Calculated properties

[vdW-DF-cx] cubic Cu₄ZnRh (space group F4̄3m, cubic), on the lattice of RhAuCu4: computed energy gap = 0.00 eV
[PBEsol] cubic MgCsCl₃ (space group Pm3̄m, cubic), on the lattice of CsCdCl3: computed energy gap = 3.60 eV [measured: unstrained MgCsCl3 (P63/mmc): band gap 8.5 eV]
[PBEsol] Ba4ZnCd (space group Cmmm), -4.5% biaxial strain in the (001) plane: computed energy gap = 0.00 eV
[HSE06+D3(BJ)] monoclinic In₂Sc₂Se₅S (space group Cm, monoclinic), on the lattice of Y2In2Se5S: computed energy gap = 1.39 eV